DFT results

Sr3Sc2Cu2O5Se2 in I4/mmm, S substituting for Se, 1 in 4
functional: r2SCAN
lattice parameter along the a axis: 4.094 angstrom
lattice parameter c: 26.48 angstrom
average distance from the dopant site to its 4 nearest neighbors: 2.374 angstrom
relative change in volume per atom: -1.034 %

Sr3CaAl8 in P3m1, Na incorporated on the Sr sublattice (next to 12 Al and 4 Sr), sublattice concentration 1/9
functional: r2SCAN
lattice parameter along the a axis: 5.802 angstrom
lattice parameter c: 9.396 angstrom
average distance from the dopant site to its 16 nearest neighbors: 3.423 angstrom
relative change in volume per atom: -0.943 %

NiZnGa in P4_2/mmc
functional: r2SCAN
lattice parameter along the a axis: 4.135 angstrom
lattice parameter c: 5.170 angstrom

Heusler TiCo2Al
functional: r2SCAN
lattice parameter along the a axis: 5.799 angstrom
D_calc: 6.563 g/cm³
mean nearest-neighbour (NN) spacing: 2.511 angstrom
minimum nearest-neighbour distance: 2.511 angstrom
observed: a = 5.85 Å (powder X-ray diffraction)

aluminum nitride (AlN) in P4_2/mnm, In incorporated on the Al sublattice, sublattice concentration 1/32
functional: HSE06
lattice parameter along the a axis: 5.305 angstrom
lattice parameter c: 3.110 angstrom
average distance from the dopant site to its 4 nearest neighbors: 2.100 angstrom
relative change in volume per atom: 1.317 %

Mg2TeCl2 in R-3m
functional: r2SCAN+D3(BJ)
lattice parameter along the a axis: 3.914 angstrom
lattice parameter c: 27.15 angstrom

LaPdGe2, (001)-oriented film, with a thickness of about 9 Å
functional: PBEsol
lattice parameter along the a axis: 4.349 angstrom
b: 17.29 angstrom
mean nearest-neighbour (NN) spacing: 2.652 angstrom
out-of-plane distance between the outermost atoms: 6.765 angstrom

PtNi2Cu3 in Cm
functional: PBEsol
lattice parameter along the a axis: 10.82 angstrom
b: 2.604 angstrom
lattice parameter c: 5.128 angstrom

α-K3NiO2, Ag incorporated on the Ni sublattice, sublattice concentration 1/4
functional: HSE06
lattice parameter along the a axis: 6.096 angstrom
lattice parameter c: 13.95 angstrom
average distance from the dopant site to its 2 nearest neighbors: 1.989 angstrom
relative change in volume per atom: 1.392 %

half-Heusler TiNiGe in F-43m
functional: HSE06
lattice parameter along the a axis: 5.604 angstrom
D_calc: 6.763 g/cm³
mean nearest-neighbour (NN) spacing: 2.427 angstrom
average distance d_avg from Ti to the 4 nearest atoms: 2.427 angstrom
observed: TiNiGe (NiTiSi type, Pnma): density 7.11 g/cm³ (293 K, X-ray density, X-ray diffraction)

ScTiGe4, (010) film, about 9 Å thick (on the ordered crystal's own axes)
functional: PBEsol
lattice parameter along the a axis: 3.719 angstrom
b: 14.43 angstrom
mean nearest-neighbour (NN) spacing: 2.615 angstrom
out-of-plane distance between the outermost atoms: 7.751 angstrom

β-silver mercury iodide
functional: r2SCAN
lattice parameter along the a axis: 6.430 angstrom
lattice parameter c: 12.92 angstrom
observed: a = 6.29, c = 12.55 Å (powder)

MgZn7Se2Te6 in Cm
functional: r2SCAN
lattice parameter along the a axis: 14.20 angstrom
b: 4.273 angstrom
lattice parameter c: 14.78 angstrom

Hf4O in Pm-3m, Ti incorporated on the Hf sublattice (14-fold site), sublattice concentration 1/32
functional: r2SCAN
lattice parameter along the a axis: 4.482 angstrom
average distance from the dopant site to its 2 nearest neighbors: 2.185 angstrom
relative change in volume per atom: -0.684 %

Ca2NI in P6_3/mmc, La incorporated on the Ca sublattice, sublattice concentration 1/16
functional: r2SCAN
lattice parameter along the a axis: 3.813 angstrom
lattice parameter c: 14.57 angstrom
average distance from the dopant site to its 3 nearest neighbors: 2.472 angstrom
relative change in volume per atom: 0.832 %

Fr2RuF6 in P-3m1
functional: r2SCAN
lattice parameter along the a axis: 6.353 angstrom
lattice parameter c: 5.090 angstrom